Task: estimate the r²SCAN result for RuAs4 (C2221).
Answer: volume 18.9 Å³ per atom

Task: estimate the HSE result for MgVN2 (R-3m) (no spin).
Answer: calculated band gap 0.00 eV

Q: What does r²SCAN give for MoTiHf4 (#38) (at 2 GPa)?
A: The volume is 20.0 Å³ per atom.

In experiments on Pt3Mn (Pm-3m), the ordered moment is 3.72 μB (for Mn, Mn site, incompletely ordered alloy, polarized neutron diffraction).
Task: estimate the AM05 result for Pt3Mn (#123).
Answer: density of states within about 0.4 eV of the Fermi level 0.899 states/eV per atom and largest spin moment on one atom 3.314 μB

Task: estimate the GGA-PBEsol result for Al3Ni3Si (#166).
Answer: lowest optical phonon at the zone centre (negative if imaginary) 78.64 cm⁻¹

Task: estimate the GGA-PBEsol result for AlInPSb (#115) (fixed GaAlPSb cell).
Answer: shear modulus (Hill average) 13.86 GPa, Young's modulus (Hill average) 39.61 GPa, elastic constant C11 136.6 GPa, elastic constant C12 63.94 GPa and elastic constant C13 80.35 GPa

Q: What does TASK give for C4Cl3CoO4Pb (#146)?
A: The calculated smallest direct gap is 2.291 eV.

Q: What does HSE give for Cu10RuCo (#8) (Imm2 configuration)?
A: The density of states within about 0.4 eV of the Fermi level is 0.307 states/eV per atom, the spin polarisation near the Fermi level is 4.94 % and the largest spin moment on one atom is 2.196 μB.

Q: What does GGA-PBEsol give for LaInSe2 (Pm)?
A: The density of states within about 0.4 eV of the Fermi level is 0.092 states/eV per atom.

Q: What does MACE-MPA-0 (machine-learned potential) give for Cd3Pb3SeTe5 (#8)?
A: The shear modulus (Hill average) is 8.84 GPa, the Young's modulus (Hill average) is 22.41 GPa, the Poisson's ratio (Hill average) is 0.267, the longitudinal speed of sound in a polycrystal is 2.011 km/s, the transverse speed of sound in a polycrystal is 1.134 km/s and the elastic Debye temperature is 116.3 K.

Q: What does GGA-PBEsol give for Pt5Co6Ti (#65) (remark: without LO-TO splitting)?
A: The highest zone-center phonon frequency is 263 cm⁻¹.

Q: What does rev-vdW-DF2 give for Al3Rh2Ru (#164)?
A: The density of states within about 0.2 eV of the Fermi level is 0.197 states/eV per atom.

Measurements on WCaBa2O6 (I4/m) find a band gap of 3.6 eV (powder, diffuse reflectance).
Q: What does HSE give for WCaBa2O6 (#12)?
A: The calculated smallest direct gap is 4.399 eV.

Task: estimate the r²SCAN result for TiRuRhTl (F-43m).
Answer: formation energy -0.33 eV per atom

Task: estimate the HSE result for Ni3CoMgO8 (#166) ((11-20)-plane biaxial strain: +3%).
Answer: volume 10.5 Å³ per atom

Q: What does MS-PBEl give for VWS3Se (P3m1)?
A: The calculated band gap is 0.00 eV.

Task: estimate the rVV10 result for C4H9NO2Se (P-1) (-1% uniaxial strain along [010]) (remark: doubtful).
Answer: mean electron effective mass 2.26 electron masses

Q: What does GGA-PBEsol give for Hf5ZrO3 (R3)?
A: The formation energy is -1.79 eV per atom.

Q: What does GW (G₀W₀@PBEsol) give for 2H-AlCuO2 (ε_[11-20] = +1.6%, uniaxial)?
A: The calculated band gap is 3.07 eV.

Q: What does PET-OMat-S (machine-learned potential) give for Al10Cu2MoW3 (#123) ((001)-plane biaxial strain: +1%)?
A: The energy relative to the unstrained cell is 3.178 meV/atom and the mean in-plane stress, positive in tension is 3.384 GPa.

Task: estimate the GGA-PBEsol result for kesterite SnZnCu2S4 (ε = -3.6% along [110], all other strain components zero).
Answer: energy relative to the unstrained cell 10.96 meV/atom and uniaxial stress, positive in tension -4.899 GPa

Task: estimate the HSE result for TlInCuCl2Br2 (Cmcm).
Answer: density of states within about 0.4 eV of the Fermi level 0.346 states/eV per atom

Task: estimate the r²SCAN result for MnTl2SiTe4 (#121).
Answer: largest spin moment on one atom 4.503 μB

Q: What does OFR2 give for LaPtPb2Si (I4mm)?
A: The volume is 24.2 Å³ per atom.

Task: estimate the r²SCAN result for Cu3PdMg4 (#123).
Answer: density 5.335 g/cm³, mean distance to the nearest neighbour 2.709 Å, lattice constant a 4.438 Å, lattice constant c 6.231 Å and mean distance from the Pd site to its 8 nearest neighbours 2.715 Å

Measurements on unstrained CdS (P63mc) find an electron mass of 0.21 m_e (average weighted mass).
Q: What does rSCAN give for wurtzite CdS (P63mc) (+1% uniaxial strain along [1-100], other dimensions held)?
A: The mean electron effective mass is 0.14 electron masses.

Q: What does vdW-DF-C09 give for LaYNa2Te4 (#10) (remark: doubtful: it includes the strain energy of another functional's geometry)?
A: The formation energy is -1.39 eV per atom.

Task: estimate the GFN1-xTB (tight binding) result for Ge7C (#25) ((010)-plane biaxial strain: +3%).
Answer: density of states within about 0.2 eV of the Fermi level 0.082 states/eV per atom, energy relative to the unstrained cell 15.19 meV/atom and mean in-plane stress, positive in tension 3.613 GPa

Task: estimate the HSE06+D3(BJ) result for TaVS4 (C2/m).
Answer: largest spin moment on one atom 1.437 μB

Q: What does PET-OMAD-S (machine-learned potential) give for Sn4Pt3RhLa2 (#115)?
A: The volume is 21.9 Å³ per atom.

As measured, Al3Pt2 (P-3m1) has a formation enthalpy of -475 kJ/mol, or -0.9846 eV/atom (quoted from the de Boer and Pretorius compilations).
Q: What does PET-OMat-S (machine-learned potential) give for Al3Pt2 (#194)?
A: The formation energy is -0.85 eV per atom.

Q: What does PET-OMAD-S (machine-learned potential) give for W3Si4 (#139) (remark: without LO-TO splitting)?
A: The highest zone-center phonon frequency is 415 cm⁻¹.